First-principles data

HSE06 gives ThOSe in No. 129 a calculated smallest direct gap of 1.651 eV. Experiment gives it a band gap of 1.65 eV (single crystal, single-crystal optical absorption).

PBEsol gives PtCuAl4 in No. 123 a bulk modulus of 118 GPa.

PBE predicts that a Sc2InN3(10-10) slab in No. 164 (5.6 Å thin film) has a surface energy of 2.56 J/m².

r2SCAN gives the (100) surface of In5As3Sb2 in I-4m2 (8.9 Å film) a mean distance to the nearest neighbour of 2.689 Å, a distance between the film's outermost nuclei of 7.538 Å and a shortest distance between two atoms of 2.611 Å.

PBE0@PBE predicts that a double perovskite Ba2YTaO6(110) slab in No. 225 (6.0 Å thin film) has an ionization potential of 6.52 eV.

MACE-MPA-0 (machine-learned potential) gives LuN in No. 225 a volume of 13.3 Å³ per atom. As measured, it has a volume of 13.53 Å³/atom (diffraction).

LDA predicts that a neutral Si vacancy defect (site 4 of 6) in ordered Si0.5Ge0.5 in No. 1 (germanium-rich, 24 atoms/cell) (remark: doubtful: it includes the strain energy of another functional's geometry) has a defect formation energy of 2.88 eV.

PBE predicts that Nb3VC2 in No. 156 has an energy of formation of -0.50 eV per atom.

PBE predicts that Ge replacing Al (next to 4 As) in Al3As2Sb in No. 119 (1-in-15 replacement) (remark: doubtful: the moment doesn't fit the electron count, so bands are partly filled on this k-mesh) has a net spin moment of the cell of 0.631 μB and a largest spin moment on one atom of 0.100 μB.

PBEsol gives a neutral N vacancy defect (site 3 of 4) in Ge2SiN4 in No. 9 (28-atom simulation cell, with respect to the elemental phases) (remark: doubtful) a defect formation energy of 3.37 eV.

r2SCAN predicts that TiW7 in No. 10 has a density of states within about 0.4 eV of the Fermi level of 0.460 states/eV per atom.

r2SCAN+D3(BJ) predicts that Hf2ZrS4Te2 in No. 12 has a calculated smallest direct gap of 1.071 eV.

PBEsol gives a Fe3Co2(010) slab in No. 69 (5.9 Å thin film) a mean distance to the nearest neighbour of 2.384 Å, a distance between the film's outermost nuclei of 4.001 Å and a shortest distance between two atoms of 2.354 Å.

PBEsol gives a sheet of PdTa2S3Te2Se a density of states within about 0.4 eV of the Fermi level of 0.255 states/eV per atom.

PBEsol gives a (001) film of Co (~10 Å thick, outermost Co replaced by Pt) a mean distance to the nearest neighbour of 2.445 Å, a height between the outermost atoms of 9.103 Å and a distance from a replaced site to the nearest atom of the rest of the film of 2.619 Å.

BLYP predicts that a W3Ag(111) slab in No. 221 (9.2 Å thin film) has a work function of 4.45 eV.